Calculated properties

barium gold lead telluride BaAu2PbTe4 (I222), on the lattice of BaAu2GeTe4 by DFT-r2SCAN (remark: without LO-TO splitting) => top zone-centre optical mode 181 cm⁻¹
zinc tin arsenide ZnSnAs2 (R3m) by DFT-r2SCAN (remark: without LO-TO splitting) => top zone-centre optical mode 243 cm⁻¹
MgHf2Au3 intermetallic (P4/mmm), at 2.5 GPa by DFT-r2SCAN (remark: without LO-TO splitting) => top zone-centre optical mode 243 cm⁻¹
barium silver antimonide BaAg4Sb2 (R-3m) by DFT-r2SCAN (remark: without LO-TO splitting) => top zone-centre optical mode 135 cm⁻¹
Pb4CdSTe4 (R-3m), at 2 GPa by DFT-r2SCAN (remark: without LO-TO splitting) => top zone-centre optical mode 198 cm⁻¹
nickel tin fluoride NiSnF6 (R-3), -1% uniaxial strain along [0001] by MACE-MPA-0 (machine-learned potential) (remark: without LO-TO splitting) => top zone-centre optical mode 597 cm⁻¹
Mg4LaZn intermetallic (P4/mmm) by WC (remark: without LO-TO splitting) => top zone-centre optical mode 276 cm⁻¹
Mg3Te2S (Cc), -0.75% biaxial strain in the (001) plane by DFT-r2SCAN (remark: without LO-TO splitting) => top zone-centre optical mode 321 cm⁻¹
TeI3 (Cm), on the lattice of TeBr3 by PET-MAD-S 1.6+D3(BJ) (machine-learned potential) (remark: without LO-TO splitting) => top zone-centre optical mode 199 cm⁻¹
HgZn3Se2Te2 (P3m1), -1.5% uniaxial strain along [11-20] by N12 (remark: without LO-TO splitting) => top zone-centre optical mode 218 cm⁻¹
ordered Mg0.25Zn0.75O (P-4m2) by vdW-DF2 (remark: without LO-TO splitting) => top zone-centre optical mode 568 cm⁻¹
magnesium oxide MgO (R3m) by DFT-PBEsol (remark: without LO-TO splitting) => top zone-centre optical mode 636 cm⁻¹ [measured: MgO (rocksalt, Fm-3m): highest zone-centre phonon = 401 cm⁻¹ (powder, IR absorption)]